First-principles data

| crystal | symmetry | case | functional | remark | result | observed |
|---|---|---|---|---|---|---|
| 2H-CuGaO2 | - | neutral copper vacancy (V_Cu), simulation box of 32 atoms | PBEsol | - | average displacement of first-nearest-neighbor atoms away from the defect site 0.042 Å; greatest distance moved by any host atom 0.048 Å | - |
| zinc-blende GaAs | F-43m | - | r²SCAN | - | volume per atom 22.9 A^3/atom | volume = 22.59 Å³/atom (diffraction) |
| InGaSe2 | #164 | sheet, thickness of 2 layers | PBE+D3(BJ) | - | calculated band gap 1.08 eV | - |
| (010) Cd2HgS2Se surface | #8 | d_slab = 8.3 Å | LDA | - | CBM depth below vacuum 4.74 eV | - |
| WSSe | P-3m1 | sheet, 1 layer | SCAN | doubtful | CBM depth below vacuum 3.37 eV | - |
| LiCa3MgB3N6 | #166 | - | r²SCAN | - | ε(0) 15.2 | - |
| TaMoCo6 | #123 | titanium-on-tantalum substitution (Ti_Ta), 1 out of 4 | PBEsol | - | cell parameter a 5.029 Å; cell parameter along the c axis 3.552 Å; average bond length at the dopant site (12 nearest neighbors) 2.514 Å; relative change in mean atomic volume -0.688 % | - |
| (11-20) In2CS surface | #160 | d_slab = 9.6 Å | PBE0 | - | CBM depth below vacuum 3.92 eV | - |
| o-HfO2 | #29 | neutral hafnium vacancy (V_Hf), supercell size: 24 atoms, chemical potential limit: Hf-rich | r²SCAN | - | defect formation enthalpy ΔHf 17.15 eV | - |
| CoNiSi2 | #31 | - | PBEsol | - | electronic density of states near the Fermi level (within about 0.2 eV) 0.335 states/eV per atom | - |
| B20 NiSi | P213 | (001) surface, 8.9 Å film | PBEsol | - | workfunction 4.79 eV | NiSi (Pnma): work function = 4.82 eV |
| MoAl5 | #167 | chromium-on-molybdenum substitution (Cr_Mo), 1 out of 8 | PBE | - | electronic density of states near the Fermi level (within about 0.4 eV) 0.265 states/eV per atom | - |